layered perovskite Ca3Ti2O7: theory against experiment

### Polarization
| source | value | notes |
|---|---|---|
| experiment | 8 μC/cm² | spontaneous polarisation, Ruddlesden-Popper |
| DFT-r2SCAN | 16.5 μC/cm² | calculated |

### Formation energy
| source | value | notes |
|---|---|---|
| experiment | -4004 kJ/mol, or -3.4582 eV/atom | formation enthalpy, 298 K |
| experiment | -3950.5 kJ/mol, or -3.412 eV/atom | formation enthalpy, 298 K |
| PBE0 | -3.248 eV/atom | calculated |
| DFT-r2SCAN | -3.401 eV/atom | calculated |
| DFT-PBEsol | -3.209 eV/atom | calculated |
| r²SCANh | -3.423 eV/atom | calculated |
| HSEsol | -3.331 eV/atom | calculated |
| DFT-HSE06 | -3.225 eV/atom | calculated |
| HSE06+D3 | -3.332 eV/atom | calculated |
| r²SCAN+rVV10 | -3.463 eV/atom | calculated |

### Band gap
| source | value | notes |
|---|---|---|
| experiment | 3.94 eV | single crystal, 300 K, optical absorption |
| r²SCAN+rVV10 | 2.90 eV | calculated |
| GW (G0W0@r²SCAN) | 4.46 eV | calculated |
| HLE16 | 2.31 eV | calculated |
| PBE0 | 4.77 eV | calculated |
| HSEsol | 4.07 eV | calculated |
| r²SCANh | 3.77 eV | calculated |
| DD-RSH-CAM | 5.29 eV | calculated |
| AK13 | 2.84 eV | calculated |
| DD-r²SCANH | 4.71 eV | calculated |
| DFT-r2SCAN | 2.90 eV | calculated |
| an optimally tuned hybrid | 4.63 eV | calculated |
| DFT-PBEsol | 2.53 eV | calculated |
| DFT-HSE06 | 4.06 eV | calculated |
| HSE06+D3 | 4.13 eV | calculated |